Calculated properties

At the an optimally tuned hybrid with spin-orbit coupling level, calcium tungstate (I41/a) (on the r2SCAN structure) shows a theoretical E_g of 6.6 eV.

At the r2SCAN+rVV10 level, HgSO4 (Pmn21) shows a binding energy per atom relative to free atoms of 3.73 eV/atom.

At the r2SCAN+D3 level, cadmium orthosilicate (Fddd) shows an average volume per atom of 12 Å³ per atom.

At the MS2 level, hexagonal vanadium disilicide shows a spin moment of vanadium of 0.00 μ_B.

Experimentally, Ta2C (P-3m1) has a formation enthalpy of -202.92 kJ/mol (298 K). According to HSE06+D3, alpha-tantalum hemicarbide (P-3m1) has a heat of formation of -0.8 eV/atom.

At the r2SCAN+D4 level, Fe2BP3O12 (P63/m) (remark: in its own antiferromagnetic order) shows a net magnetic moment μ of 0.0 Bohr magnetons per atom.

Experiment gives Ni2TiAl (Fm-3m) a = 5.85 Å (L2_1 (Heusler)). According to MS2, L21-Ni2TiAl has a lattice parameter a of 5.841 Å.

At the PBE0 level, spinel manganese ferrite shows a C33 of 234 GPa, a C44 of 89.4 GPa and a C66 of 89.4 GPa.

As measured, ThOS (P4/nmm) has a band gap of 2.22 eV (single crystal, single-crystal optical absorption). According to G0W0 and the Wannier-Mott model, for the lowest exciton, which may be dark or indirect, thorium oxysulfide (P4/nmm) (on the r2SCAN structure) (remark: with the binding by the Wannier–Mott model) has a theoretical optical gap of 2.55 eV.

In the lab, Na3PS4 (P-421c) shows a = 6.954, c = 7.088 Å (298 K, powder XRD). At the optB88-vdW level, tetragonal sodium thiophosphate (P-421c) shows a lattice parameter a of 6.924 Å and a cell length c of 7.069 Å.

According to r2SCAN+rVV10, corrected for spin-orbit coupling, Pb4Ga4GeS12 (P-421c) has a heat of formation of -0.7 eV/atom.

According to r2SCAN+U with independent particles and r2SCAN+U's gap, at 589 nm, zincochromite (zinc chromite) (on the r2SCAN+U structure) has a real part of the refractive index of 2.30 and a birefringence δ of 0.0116.